tungsten digermanide (I4/mmm, #139), uniaxial strain ∥ [110]: +1%, transverse dimensions constant | PBEsol (remark: without LO-TO splitting) | highest Γ-point phonon frequency 268 1/cm
yttrium borate (Pnma, #62) | PBEsol (remark: doubtful: it relaxed to a cell whose proportions differ from the given one's by over 8%) | volume per atom 10.6 Å3/atom; vs experiment: YBO3 (Cmcm): volume = 10.89 Å³/atom (diffraction)
O$_2$SbSc$_6$Ta (Fm$\bar{3}$m, #225), constrained to the Sc$_6$TaNbO$_2$ lattice | HSE12s | calculated E$_{gap}$ 0.00 eV
Ti$_3$W$_5$ (Im$\bar{3}$m, #229) | HSE06 (remark: doubtful: it includes the strain energy of another functional's geometry) | ΔE$_f$ 0.10 eV/atom
SnTiO3 (P21/m), -1.2% biaxial strain in the (010) plane | rVV10 | volume per atom 14.7 Å3/atom
CdMg$_4$Se$_6$Zn (P1, #1) | r2SCAN | ΔE$_f$ -1.24 eV/atom
CuAl2-type NiTa$_2$ (I4/mcm, #140), (100) plane strained biaxially by -2% | SevenNet-l3i5 (machine-learned potential) | ΔE vs. the undeformed cell 8.226 meV/atom | mean in-plane stress (negative in compression) -4.336 GPa
zirconium monoarsenide (R3m, #160) | HSE03+SOC | density of states N(E) averaged over approximately E$_F$ ± 0.2 eV 0.197 states/eV per atom | average band velocity magnitude at E$_F$ 3.316 10⁵ m/s
TaW$_2$ (Fd$\bar{3}$m, #227), constrained to the TaV$_2$ lattice | AM05 | density of states N(E) averaged over approximately E$_F$ ± 0.2 eV 0.917 states/eV per atom
PtS$_6$SnW (Cm, #8) | r²SCAN+rVV10 | average distance from the W site to its 6 nearest neighbors 2.430 Å
N$_2$TiZr$_3$ (Amm2, #38) | PBEsol | room-temperature resistivity 28.3 micro-ohm cm
Ge$_2$Si$_2$Ti$_3$V (Pmmm, #47) | r2SCAN | ΔE$_f$ -0.41 eV/atom